Ga3PAsSb in P3m1
functional: PET-OMat-S (machine-learned potential)
volume: 24.8 Å³/atom

Ti-W-Ru compound Ti2WRu3 in Cmmm, #65, uniaxially strained by -1% along [100]
functional: PBE
volume: 14.7 Å³/atom

vanadium tin sulfide VSnS4 in P3m1, #156, (0001) in-plane biaxial strain of -2.25%
functional: MACE-MPA-0+D3(BJ) (machine-learned potential)
volume: 19.0 Å³/atom

TaNb3As2Bi2 in Cm, #8
functional: PET-OMat-S (machine-learned potential)
volume: 20.6 Å³/atom

TiTaCAl in R3m, -1.5% uniaxial strain along [11-20]
functional: PBE
volume: 14.2 Å³/atom

PtNiGeSi in Pm, #6, under 5 GPa
functional: LDA
volume: 13.4 Å³/atom

wurtzite ZnSe, (0001) in-plane biaxial strain of +3%
functional: PBEsol
volume: 23.4 Å³/atom
observed: unstrained ZnSe (P63mc): volume 22.39 Å³/atom (diffraction)

BaZrAg2Sb4 in P4mm
functional: PET-OMAD-S (machine-learned potential)
volume: 25.3 Å³/atom

Ga3V3N8 in P-6
functional: PBE
volume: 13.2 Å³/atom

ScCo4Al8 in I4/mmm, -1.6% biaxial strain in the (110) plane
functional: PET-OMat-S (machine-learned potential)
volume: 13.6 Å³/atom

ErS in F-43m, -1.5% biaxial strain in the (001) plane
functional: PBE
volume: 29.9 Å³/atom
observed: unstrained ErS (Fm-3m): volume 20.15 Å³/atom (diffraction)

thallium gallium phosphide TlGaP2 in R3m, #160
functional: MACE-MPA-0 (machine-learned potential)
volume: 24.2 Å³/atom

lanthanum hydride LaH3 in Fm-3m, #225, uniaxially strained by -0.5% along [110]
functional: PBE
volume: 10.8 Å³/atom

TaMoCN in R3m
functional: PBEsol
volume: 10.6 Å³/atom

Ga5As4Sb in Cm, #8
functional: PBEsol
volume: 24.1 Å³/atom

ScGe2SbTe5 in P3m1
functional: vdW-DF-cx
volume: 29.3 Å³/atom

rock-salt AgF in Fm-3m
functional: PBE
volume: 15.8 Å³/atom
observed: volume 14.89 Å³/atom (diffraction)

Cd5SSe2Te2 in R3m, #160, uniaxially strained by -1% along [0001]
functional: Stillinger-Weber (force field)
volume: 29.3 Å³/atom

Na2PbO2 in C2/c
functional: PBE
volume: 20.4 Å³/atom

yttrium lutetium tantalum oxide YLuTa2O8 in P2, #3, (001) in-plane biaxial strain of +1%
functional: MACE-MPA-0 (machine-learned potential)
volume: 12.8 Å³/atom

cubic perovskite BaMoO3 in Pm-3m, at 20 GPa
functional: PW91+U
volume: 12.3 Å³/atom

yttrium scandium gallium nitride YSc2GaN4 in I-4m2, #119
functional: PBEsol
volume: 11.7 Å³/atom

cadmium zinc oxide CdZnO2 in R3m, #160, (0001) in-plane biaxial strain of +0.5%
functional: PBE
volume: 14.6 Å³/atom

hexagonal CdS
functional: Stillinger-Weber (force field)
volume: 24.8 Å³/atom
observed: volume 25.12 Å³/atom (diffraction)